Task: estimate the DFT (r2SCAN) result for Sr-site Y in Ga1 Si1 Sr1 (I4_1md) (1 of 10 replaced).
Answer: substitution energy E_sub -0.6 eV

Task: estimate the vdW-DF-cx result for the (11-20) surface of MoPd3 (R-3m) (6.9 Å film).
Answer: DOS within ~0.2 eV of E_F 1.136 states/eV per atom

Task: estimate the r2SCAN-L result for a neutral Pt vacancy (site 3 of 4) in Ta2Pt9Ag (P4/mmm) (24-atom cell).
Answer: DOS within ~0.4 eV of E_F 0.448 states/eV per atom

Q: What does DFT (PBEsol) give for the neutral Pd vacancy in In1 Pd2 Tm1 (Fm-3m) (32-atom supercell, elemental reference states) (remark: doubtful)?
A: The formation energy is 1.0 eV.

Q: What does r2SCAN+SOC give for In substituting for Zn (site 3 of 3) in Ca2Zn4Ga3Si (P-4m2) (1 in 12) (remark: doubtful: it includes the strain energy of another functional's geometry)?
A: The substitution energy E_sub is 0.4 eV.

Q: What does DFT (PBEsol) give for a thin film exposing the (100) face of Au7 Pd5 (t_film ≈ 13 Å, surface ∥ parent {10-12}_hex)?
A: The unit-cell parameter a is 2.829 Å, the b lattice parameter is 10.51 Å, the average nearest-neighbour interatomic distance is 2.779 Å and the geometric thickness (center to center of the outermost atoms) is 11.23 Å.

Task: estimate the GW (G₀W₀@HSE06) result for As1 Ba1 Li1 (P-6m2).
Answer: computed max. energy gap near E_F 1.435 eV and computed HOMO-LUMO energy gap ΔE_HL 1.435 eV

Q: What does DFT (r2SCAN) give for neutral interstitial N in ordered In0.75Ga0.25N (P-4m2) (simulation box of 32 atoms)?
A: The total spin magnetic moment of the cell is 1.074 Bohr magnetons and the max. atomic spin moment m_s is 0.275 Bohr magnetons.

Q: What does SevenNet-0 (machine-learned potential) give for Hf1 Pd2 Si2 W1 (Pmn2_1)?
A: The G_VRH is 45.84 GPa, the Hill Young's modulus E_H is 127.6 GPa, the highest Gamma-point phonon wavenumber of the calculated cell is 354.9 1/cm, the ν (Hill average) is 0.392, the aggregate compressional wave velocity V_P is 4.751 km/s and the v_t (polycrystal) is 2.002 km/s.

Q: What does hybrid DFT (HSE06) give for the (11-20) surface of Mo3Ru2Ni (P-6m2) (4.1 Å film) (remark: doubtful)?
A: The DOS within ~0.2 eV of E_F is 0.574 states/eV per atom.

Task: estimate the SOGGA result for the Ba4 Ca5 Sr4 (101) surface (I4/m) (thickness t = 16.5 Å).
Answer: vacuum work function 2.5 eV

Q: What does DFT (PBEsol) give for In1 Ni3 Se2 Sn1 (R-3m)?
A: The DOS within ~0.4 eV of E_F is 0.523 states/eV per atom.

Q: What does DFT (r2SCAN) give for the N3 Zr4 (100) surface (I4/mmm) (thickness t = 4.5 Å) (remark: doubtful)?
A: The vacuum work function is 2.5 eV.

When Ba5Ta4O15 (P-3m1) is measured, the band gap is 3.98 eV (powder, UV-vis diffuse reflectance).
Q: What does SCAN0 give for Ba5Ta4O15 (P-3m1)?
A: The computed max. energy gap near E_F is 5.748 eV and the computed HOMO-LUMO energy gap ΔE_HL is 5.748 eV.

Task: estimate the hybrid DFT (HSE06) result for the Nb2 Ru5 Ti3 (110) surface (P2/m) (thickness t = 5.6 Å).
Answer: computed bandgap 0.0 eV

Task: estimate the HSE06+D3(BJ) result for the neutral Sn vacancy (site 2 of 2) in S10 Sn3 Zr2 (P-3m1) (45-atom supercell, elemental reference states) (remark: doubtful: it includes the strain energy of another functional's geometry).
Answer: formation energy 3.6 eV